DFT results

Formula  Symmetry  System  Method  Remark  Result  experiment
ilmenite-type MnGeO3  R-3  transition: Néel  r2SCAN+U fit to orders, Monte Carlo  -  Néel temperature from energy mapping 86 K  Néel temperature 94 K (ilmenite, Mössbauer)
strontium niobium molybdenum oxide Sr2NbMoO6  I4/m  -  r2SCAN meta-GGA  -  magnetic moment per atom 0.00 μB per atom  -
barium nickel fluoride Ba5Ni5F29  P1  -  r2SCAN+U  -  E_f -2.69 eV atom⁻¹  -
NaCa2IO6  P21/c  -  r2SCAN meta-GGA  -  V/N 12.7 A^3/atom  -
lanthanum cobalt gallium oxide La2CoGaO6  P21/m  -  r2SCAN+U  -  V/N 11.4 A^3/atom  -
Hf6FeAl2  P-62m  -  r2SCAN meta-GGA  -  E_f -0.26 eV atom⁻¹  -
LiFe2F6  P321  -  r2SCAN+U  -  largest atomic magnetic moment 4.08 μ_B; magnetisation μ_0M 0.64 T; magnetic energy difference ΔE = E_other − E_FM (lowest-energy other order) -18 meV per magnetic atom  -
iron orthotantalate  I41md  -  r2SCAN+rVV10  -  E_f -2.53 eV atom⁻¹  -
TlBiFeO3Cl  P4/nmm  -  r2SCAN+U  -  magnetic moment per atom 0.00 μB per atom  -
rubidium chromium oxide Rb3Cr4O12  R3  -  r2SCAN+U  -  E_f -1.94 eV atom⁻¹  -
iron aluminum oxide Fe3AlO6  R3  -  DFT (PBE)  -  E_f -1.65 eV atom⁻¹  -
Na2EuScO4  R-3m  -  r2SCAN meta-GGA  -  density 4.88 g/cm³; decomposition energy (negative if stable) 63 meV/atom; cohesive energy per atom 5.25 eV atom⁻¹  -
bismuth aluminum oxide BiAl3O6  P-3  -  r2SCAN+rVV10  -  magnetic moment per atom 0.00 μB per atom  -
CaCoAs  Pnma  -  r2SCAN meta-GGA  -  largest atomic magnetic moment 1.95 μ_B; magnetisation μ_0M 0.40 T; abs((N_↑ − N_↓)/(N_↑ + N_↓)) at E_F 60 %; magnetic energy difference ΔE = E_other − E_FM (lowest-energy other order) 8.3 meV per magnetic atom  -
barium magnesium sulfide BaMgS2  Cmcm  -  G0W0 with the Bethe-Salpeter equation (from r2SCAN)  estimated for the indirect exciton, with the direct one at 3.94 eV  calculated G0W0+BSE optical gap 3.79 eV  -
potassium platinum selenide K2PtSe2  Immm  -  DFT (PBE)  -  density 5.11 g/cm³; decomposition energy (negative if stable) -71 meV/atom; cohesive energy per atom 3.42 eV atom⁻¹  -
alpha-V2O5  Pmmn  -  r2SCAN+rVV10  -  density 3.50 g/cm³; cohesive energy per atom 5.94 eV atom⁻¹  density 3.357 g/cm³, cohesive energy 5.56 eV per atom
nickel(II) perrhenate  P-3  -  DFT (PBE)  -  largest atomic magnetic moment 1.60 μ_B; magnetisation μ_0M 0.12 T; magnetic energy difference ΔE = E_other − E_FM (lowest-energy other order) 0.0 meV per magnetic atom  -
cesium manganese chloride CsMn2Cl6  Fd-3m  -  DFT (PBE)  -  E_f -1.28 eV atom⁻¹  -
barium iron copper arsenide BaFeCu5As2  P4/mmm  -  r2SCAN+rVV10  -  largest atomic magnetic moment 2.90 μ_B; magnetisation μ_0M 0.00 T; abs((N_↑ − N_↓)/(N_↑ + N_↓)) at E_F 0.0 %; magnetic energy difference ΔE = E_other − E_FM (lowest-energy other order) -74 meV per magnetic atom  -
Sb2O(SO4)2  C2  -  r2SCAN+rVV10  -  magnetic moment per atom 0.00 μB per atom  -
cesium silver chloride CsAgCl2  I-4m2  -  HSE06 hybrid DFT  -  magnetic moment per atom 0.00 μB per atom  -
GaO(OH)  R3m  -  r2SCAN meta-GGA  -  V/N 8.8 A^3/atom  GaO(OH) (Pnma): volume 8.21 Å³/atom (303 K, diffraction)
sulvanite-type copper tantalum telluride  -  -  r2SCAN+rVV10  -  V/N 25.7 A^3/atom  -